DFT results

Crystal; Space group; Case; expt.; Functional; Remark; Result
half-Heusler YPtSb; -; -; -; SevenNet-l3i5+D3(BJ) (machine-learned potential); -; "Hill-averaged shear modulus GH 40.44 GPa; isotropic Young's modulus in the Voigt–Reuss–Hill (VRH) scheme 107.8 GPa; stiffness matrix element C11 158.8 GPa; stiffness matrix element C12 82.15 GPa; stiffness matrix element C44 41.89 GPa; ν_VRH 0.333"
Na₂HfWO₆; #5; -; -; PET-OMat-S (machine-learned potential); -; "Hill-averaged shear modulus GH 28.78 GPa; isotropic Young's modulus in the Voigt–Reuss–Hill (VRH) scheme 75.47 GPa; ν_VRH 0.311; longitudinal acoustic velocity (polycrystalline average) 4.214 km/s; transverse elastic wave velocity in the polycrystal 2.206 km/s; Debye temperature from elastic constants 303.6 K"
Mg₄Se₃S; #221; -; -; MACE-MPA-0 (machine-learned potential); -; "Hill-averaged shear modulus GH 43.66 GPa; isotropic Young's modulus in the Voigt–Reuss–Hill (VRH) scheme 106.5 GPa; stiffness matrix element C11 118.7 GPa; stiffness matrix element C12 35.51 GPa; stiffness matrix element C44 45.11 GPa; ν_VRH 0.219"
IrPtAgAl; #99; -; -; SevenNet-l3i5 (machine-learned potential); -; "Hill-averaged shear modulus GH 43.28 GPa; isotropic Young's modulus in the Voigt–Reuss–Hill (VRH) scheme 119.4 GPa; stiffness matrix element C11 241.4 GPa; stiffness matrix element C12 120.3 GPa; stiffness matrix element C13 142.5 GPa; stiffness matrix element C33 194.9 GPa"
Zr₂Ti₃N₅; #71; -; -; PET-OMat-S (machine-learned potential); -; "Hill-averaged shear modulus GH 140.2 GPa; isotropic Young's modulus in the Voigt–Reuss–Hill (VRH) scheme 355.1 GPa; ν_VRH 0.267; longitudinal acoustic velocity (polycrystalline average) 8.461 km/s; transverse elastic wave velocity in the polycrystal 4.773 km/s; Debye temperature from elastic constants 717.6 K"
Ni₆Al₂BiSb; #25; -; -; MACE-MPA-0 (machine-learned potential); -; "Hill-averaged shear modulus GH 43.97 GPa; isotropic Young's modulus in the Voigt–Reuss–Hill (VRH) scheme 118.0 GPa; ν_VRH 0.342; longitudinal acoustic velocity (polycrystalline average) 4.771 km/s; transverse elastic wave velocity in the polycrystal 2.336 km/s; Debye temperature from elastic constants 315.4 K"
SnPb₃Te₄; #221; -; -; r2SCAN meta-GGA; -; "Hill-averaged shear modulus GH 26.94 GPa; isotropic Young's modulus in the Voigt–Reuss–Hill (VRH) scheme 66.89 GPa; stiffness matrix element C11 117.2 GPa; stiffness matrix element C12 6.05 GPa; stiffness matrix element C44 15.82 GPa"
Zn3HgS2Se2; Pmm2; -; -; PET-OMat-S (machine-learned potential); -; "Hill-averaged shear modulus GH 25.16 GPa; isotropic Young's modulus in the Voigt–Reuss–Hill (VRH) scheme 65.75 GPa"
In₂PAs; #115; -; -; DFT (PBE); doubtful; "Hill-averaged shear modulus GH 25.19 GPa; isotropic Young's modulus in the Voigt–Reuss–Hill (VRH) scheme 65.35 GPa; stiffness matrix element C11 91.61 GPa; stiffness matrix element C12 28.01 GPa; stiffness matrix element C13 41.90 GPa; stiffness matrix element C33 76.65 GPa"
Pr; #225; -; "Pr (P63/mmc): shear modulus = 13.5 GPa (low reliability); Pr (hexagonal, P63/mmc): Young's modulus = 37.3 GPa"; MACE-MPA-0 (machine-learned potential); -; "Hill-averaged shear modulus GH 19.41 GPa; isotropic Young's modulus in the Voigt–Reuss–Hill (VRH) scheme 48.14 GPa; stiffness matrix element C11 47.62 GPa; stiffness matrix element C12 22.46 GPa; stiffness matrix element C44 25.97 GPa"
In₄AlN₃P₂; #160; -; -; PET-OMat-S (machine-learned potential); -; "Hill-averaged shear modulus GH 31.86 GPa; isotropic Young's modulus in the Voigt–Reuss–Hill (VRH) scheme 85.23 GPa; stiffness matrix element C11 119.7 GPa; stiffness matrix element C12 68.42 GPa; stiffness matrix element C13 58.60 GPa; stiffness matrix element C33 187.9 GPa"
Sc₂AlN₃; #164; -; -; PET-OMat-S (machine-learned potential); -; "Hill-averaged shear modulus GH 136.2 GPa; isotropic Young's modulus in the Voigt–Reuss–Hill (VRH) scheme 335.4 GPa; stiffness matrix element C11 407.8 GPa; stiffness matrix element C12 119.6 GPa; stiffness matrix element C13 92.83 GPa; stiffness matrix element C33 448.9 GPa"
zinc blende HgSe; #216; -; shear modulus = 14.8 GPa (isotropic average of measured elastic constants), C44 = 22 GPa (at 300 K, by pulse-echo sound-velocity measurements); vdW-DF-cx; -; "Hill-averaged shear modulus GH 6.50 GPa; isotropic Young's modulus in the Voigt–Reuss–Hill (VRH) scheme 18.84 GPa; stiffness matrix element C44 12.96 GPa"
WRh; #123; -; -; PET-MAD-S 1.6 (machine-learned potential); -; "Hill-averaged shear modulus GH 118.9 GPa; isotropic Young's modulus in the Voigt–Reuss–Hill (VRH) scheme 312.3 GPa; stiffness matrix element C11 559.5 GPa; stiffness matrix element C12 84.31 GPa; stiffness matrix element C13 204.4 GPa; stiffness matrix element C33 412.4 GPa"
Y2InN3; P-3m1; at 10 GPa; -; r2SCAN meta-GGA; -; "Hill-averaged shear modulus GH 118.8 GPa; isotropic Young's modulus in the Voigt–Reuss–Hill (VRH) scheme 300.9 GPa; stiffness matrix element C11 391.5 GPa; stiffness matrix element C12 135.2 GPa; stiffness matrix element C13 128.2 GPa"
CuAgCl2; P-4m2; -; -; DFT (PBEsol); -; "Hill-averaged shear modulus GH 4.57 GPa; isotropic Young's modulus in the Voigt–Reuss–Hill (VRH) scheme 13.29 GPa; stiffness matrix element C11 54.59 GPa; stiffness matrix element C12 36.78 GPa; stiffness matrix element C13 50.65 GPa"